With HSE06, we obtain for MoC (molybdenum monocarbide) (space group No. 63) (lattice fixed to that of MoB) (remark: without LO-TO splitting) a highest optical phonon frequency at Γ of 652 cm^-1. With MS-PBEl, we obtain for beta-niobium hemicarbide an average volume per atom of 14.0 Å^3/atom. With PBEsol, we obtain for Au2In2Sb (space group No. 164) (remark: doubtful) an average DOS within approximately ±0.2 eV of the Fermi level of 0.387 states/eV per atom. Experimentally, CdPSe3 (R-3) has a band gap of 2.29 eV. With LDA, we obtain for CdPSe3 (space group No. 148) a calculated VBM–CBM gap of 0.95 eV. With RS-DDH, we obtain for Ca2CdZnSe4 (space group Amm2) a calculated VBM–CBM gap of 2.89 eV. Calculations on Sc5SbP4 (space group Immm) with LDA yield a formation energy of -1.47 eV/atom. With PBEsol, we obtain for Cs3Rb3Cl2Br4 (space group No. 5) a bulk elastic modulus of 14 GPa. With r²SCAN, we obtain for Ca2HgCuP2 (space group No. 187) an average DOS within approximately ±0.2 eV of the Fermi level of 0.434 states/eV per atom. With PBEsol, we obtain for CuGaGe2O6 (space group No. 146) an average volume per atom of 9.9 Å^3/atom. Calculations on GaAl7N4Sb4 (space group No. 160) with PBEsol yield an average DOS within approximately ±0.4 eV of the Fermi level of 0.304 states/eV per atom. Calculations on RbBaSrO6I (space group No. 146) (lattice fixed to that of CsBaSrO6I) with r²SCAN (remark: without LO-TO splitting) yield a highest optical phonon frequency at Γ of 684 cm^-1. Calculations on β-elemental tin (space group No. 141) (-2.4% strain applied along the [100] axis) with HSE12s (remark: doubtful) yield an E_strain of 3.096 meV per atom.